## α-Hf
r2SCAN results
mean CLTE (1000 K): 6.7 ppm/K
mean CLTE (1300 K): 6.8 ppm/K

## β-Ta in P42/mnm
r2SCAN results
mean CLTE (100 K): 4.2 ppm/K
mean CLTE (200 K): 5.1 ppm/K
mean CLTE (300 K): 5.3 ppm/K
mean CLTE (400 K): 5.4 ppm/K
mean CLTE (500 K): 5.5 ppm/K
mean CLTE (700 K): 5.5 ppm/K
expt.: Ta (bcc, Im-3m): linear thermal expansion coefficient 6.48 10⁻⁶/K (294 K)

## Hf₂S in P6₃/mmc, hexagonal
r2SCAN results
mean CLTE (100 K): 4.2 ppm/K
mean CLTE (200 K): 6.2 ppm/K
mean CLTE (300 K): 6.8 ppm/K
mean CLTE (400 K): 7.0 ppm/K
mean CLTE (500 K): 7.1 ppm/K
mean CLTE (700 K): 7.3 ppm/K

## dolomite-type SrSn(BO₃)₂ in R3̄, rhombohedral
r2SCAN results
mean CLTE (1000 K): 6.2 ppm/K
mean CLTE (1300 K): 6.4 ppm/K

## MnRhAs in P6̄2m, hexagonal
r2SCAN results
mean CLTE (1000 K): 14.5 ppm/K

## ordered Ge₀.₇₅Si₀.₂₅O₂ in P3₂21, trigonal
r2SCAN results
mean CLTE (100 K): 3.4 ppm/K
mean CLTE (200 K): 6.1 ppm/K
mean CLTE (300 K): 7.7 ppm/K
mean CLTE (400 K): 8.6 ppm/K
mean CLTE (500 K): 9.1 ppm/K
mean CLTE (700 K): 9.6 ppm/K

## thiospinel CuIr₂S₄ in Fd3̄m, cubic
r2SCAN results
mean CLTE (1000 K): 9.1 ppm/K
mean CLTE (1300 K): 9.4 ppm/K

## cooperite (PtS)
r2SCAN results
mean CLTE (200 K): 3.3 ppm/K
mean CLTE (300 K): 4.1 ppm/K
mean CLTE (400 K): 4.5 ppm/K
mean CLTE (500 K): 4.7 ppm/K
mean CLTE (700 K): 4.9 ppm/K
mean CLTE (1000 K): 5.0 ppm/K

## Ho₂Cu₂In in P4/mbm, tetragonal
r2SCAN results
mean CLTE (1000 K): 14.2 ppm/K

## TaRu₃ in P6̄m2, hexagonal
r2SCAN results
mean CLTE (1000 K): 6.8 ppm/K
mean CLTE (1300 K): 6.9 ppm/K

## AlB2-type MnB₂
r2SCAN results
mean CLTE (100 K): 3.3 ppm/K
mean CLTE (200 K): 6.4 ppm/K
mean CLTE (300 K): 8.2 ppm/K
mean CLTE (400 K): 9.3 ppm/K
mean CLTE (500 K): 10.0 ppm/K
mean CLTE (700 K): 10.7 ppm/K
expt.: linear thermal expansion coefficient 14.6 10⁻⁶/K (along c, 300 K, high-temperature X-ray powder diffraction)

## Ni₂Sc₂O₇ in Fd3̄m, cubic
r2SCAN+U results
mean CLTE (1000 K): 9.9 ppm/K
mean CLTE (1300 K): 10.1 ppm/K

## Li₂TaNbO₆ in R3, rhombohedral
r2SCAN results
mean CLTE (1000 K): 14.9 ppm/K

## Mg₃Mo₂Al₁₈ in Fd3̄m, cubic
r2SCAN results
mean CLTE (1000 K): 14.0 ppm/K
mean CLTE (1300 K): 14.0 ppm/K

## Ba2P2TeO9 in P-1
r2SCAN results
mean CLTE (1000 K): 13.6 ppm/K

## fcc Ca in Fm-3m
r2SCAN results
mean CLTE (100 K): 14.9 ppm/K
mean CLTE (200 K): 18.0 ppm/K
mean CLTE (300 K): 18.8 ppm/K
mean CLTE (400 K): 19.1 ppm/K
mean CLTE (500 K): 19.2 ppm/K
mean CLTE (700 K): 19.4 ppm/K
expt.: linear thermal expansion coefficient 22 10⁻⁶/K (below 300 C)

## Ti₄ON₃ in Pm3̄m, cubic
r2SCAN results
mean CLTE (100 K): 3.0 ppm/K
mean CLTE (200 K): 6.3 ppm/K
mean CLTE (300 K): 8.0 ppm/K
mean CLTE (400 K): 8.9 ppm/K
mean CLTE (500 K): 9.4 ppm/K
mean CLTE (700 K): 10.0 ppm/K

## spinel Cu₂GeO₄ in I4₁/amd, tetragonal
r2SCAN results
mean CLTE (100 K): 5.0 ppm/K
mean CLTE (200 K): 7.4 ppm/K
mean CLTE (300 K): 8.4 ppm/K
mean CLTE (400 K): 8.8 ppm/K
mean CLTE (500 K): 9.0 ppm/K
mean CLTE (700 K): 9.2 ppm/K

## cubic NiP2 in Pa-3
r2SCAN results
mean CLTE (1000 K): 8.8 ppm/K
mean CLTE (1300 K): 9.0 ppm/K

## FeO in C2/c, monoclinic
r2SCAN+U results
mean CLTE (1000 K): 12.7 ppm/K

## NiPdGe in P4/nmm, tetragonal
r2SCAN results
mean CLTE (100 K): 8.3 ppm/K
mean CLTE (200 K): 11.3 ppm/K
mean CLTE (300 K): 12.2 ppm/K
mean CLTE (400 K): 12.5 ppm/K
mean CLTE (500 K): 12.7 ppm/K
mean CLTE (700 K): 12.8 ppm/K

## ZrB₁₂ in Fm3̄m, cubic
r2SCAN results
mean CLTE (100 K): 2.3 ppm/K
mean CLTE (200 K): 3.8 ppm/K
mean CLTE (300 K): 5.3 ppm/K
mean CLTE (400 K): 6.5 ppm/K
mean CLTE (500 K): 7.3 ppm/K
mean CLTE (700 K): 8.2 ppm/K

## weberite-type Y₃TaO₇ in C222₁, orthorhombic
r2SCAN results
mean CLTE (200 K): 3.0 ppm/K
mean CLTE (300 K): 4.2 ppm/K
mean CLTE (400 K): 4.8 ppm/K
mean CLTE (500 K): 5.1 ppm/K
mean CLTE (700 K): 5.5 ppm/K
mean CLTE (1000 K): 5.6 ppm/K

## WGe2 in Pnma
r2SCAN results
mean CLTE (1000 K): 7.8 ppm/K
mean CLTE (1300 K): 7.9 ppm/K

## zircon-type ScVO₄ in I4₁/amd, tetragonal
r2SCAN results
mean CLTE (100 K): 2.3 ppm/K
mean CLTE (200 K): 4.6 ppm/K
mean CLTE (300 K): 5.7 ppm/K
mean CLTE (400 K): 6.3 ppm/K
mean CLTE (500 K): 6.7 ppm/K
mean CLTE (700 K): 7.1 ppm/K
expt.: linear thermal expansion coefficient 4.05 10⁻⁶/K (zircon, along a, 293 to 1473 K, high-temperature XRD)

## Y2SiO5 in P21/c
r2SCAN results
mean CLTE (200 K): 5.5 ppm/K
mean CLTE (300 K): 6.7 ppm/K
mean CLTE (400 K): 7.3 ppm/K
mean CLTE (500 K): 7.7 ppm/K
mean CLTE (700 K): 8.1 ppm/K
mean CLTE (1000 K): 8.4 ppm/K
expt.: Y2SiO5 (C2/c): linear thermal expansion coefficient 8 10⁻⁶/K (approximate value)

## ordered W₀.₂₅Mo₀.₇₅Se₂ in P6̄m2, hexagonal
r2SCAN+rVV10 results
mean CLTE (1000 K): 8.4 ppm/K
mean CLTE (1300 K): 8.4 ppm/K

## scheelite-type BaMoO4 in I41/a
r2SCAN results
mean CLTE (100 K): 8.1 ppm/K
mean CLTE (200 K): 10.6 ppm/K
mean CLTE (300 K): 11.5 ppm/K
mean CLTE (400 K): 11.9 ppm/K
mean CLTE (500 K): 12.2 ppm/K
mean CLTE (700 K): 12.4 ppm/K
expt.: linear thermal expansion coefficient 8.53 10⁻⁶/K (powder, 298 to 1273 K, high-temperature X-ray diffraction)

## stannite Cu2CdSiTe4 in I-42m
r2SCAN+rVV10 results
mean CLTE (1300 K): 9.3 ppm/K

## SnMoO₂ in P2/c, monoclinic
r2SCAN+U+rVV10 results
mean CLTE (200 K): 4.7 ppm/K
mean CLTE (300 K): 6.0 ppm/K
mean CLTE (400 K): 6.6 ppm/K
mean CLTE (500 K): 6.9 ppm/K
mean CLTE (700 K): 7.2 ppm/K
mean CLTE (1000 K): 7.3 ppm/K

## CaLu₂O₄ in Pnma, orthorhombic
r2SCAN results
mean CLTE (100 K): 6.1 ppm/K
mean CLTE (200 K): 9.7 ppm/K
mean CLTE (300 K): 11.3 ppm/K
mean CLTE (400 K): 12.0 ppm/K
mean CLTE (500 K): 12.3 ppm/K
mean CLTE (700 K): 12.7 ppm/K

## Ti₈ON₇ in Fm3̄m, cubic
r2SCAN results
mean CLTE (1000 K): 8.6 ppm/K
mean CLTE (1300 K): 8.8 ppm/K